formula & space group & system & theory & remark & volume [Å³/atom] & observed \\
\hline
NbNi$_{2}$ & Cmcm & - & PBEsol & - & 12.8 & - \\
MgZrRuCu & P4mm & - & rSCAN & - & 16.5 & - \\
W$_{4}$Nb$_{3}$Mo & Cm & +1.5% biaxial strain parallel to (001) & PBEsol & - & 16.5 & - \\
ZnTl$_{2}$SnP$_{4}$ & I$\bar{4}$2m & - & r2SCAN & - & 25.0 & - \\
Nb$_{2}$CoNi$_{5}$ & C222 & - & r2SCAN & - & 12.0 & - \\
Hf$_{3}$Se$_{2}$Te$_{4}$ & P$\bar{3}$m1 & - & rVV10 & - & 29.4 & - \\
Pt$_{6}$Ge$_{2}$S & P$\bar{6}$2m & - & MACE-MPA-0 (machine-learned potential) & doubtful: it relaxed to a cell whose proportions differ from the given one's by over 8% & 15.6 & - \\
MnAu2 & Immm & - & r2SCAN & - & 16.7 & - \\
Ga3AlP2Sb2 & Cmm2 & +4.5% uniaxial strain along [001] & r2SCAN & - & 24.9 & - \\
Ba$_{2}$RhVO$_{6}$ & Fm$\bar{3}$m & - & HSE06 & - & 12.2 & - \\
CS$_{14}$ & R$\bar{3}$m & - & LDA & - & 22.4 & volume 25.30 Å³/atom (diffraction) \\
TiVWN$_{3}$ & P$\bar{6}$ & - & PBEsol & - & 9.2 & - \\
Zn$_{5}$S$_{2}$Se$_{3}$ & Imm2 & - & PET-MAD-S 1.6 (machine-learned potential) & - & 21.4 & - \\
monoclinic Ba$_{2}$BiTaO$_{6}$ & - & - & LDA & - & 15.3 & - \\
scheelite-type lanthanum arsenate & - & - & PBEsol & - & 13.1 & - \\
Sc2CH2 & P-3m1 & -0.5% biaxial strain in the (0001) plane & r2SCAN & - & 10.7 & - \\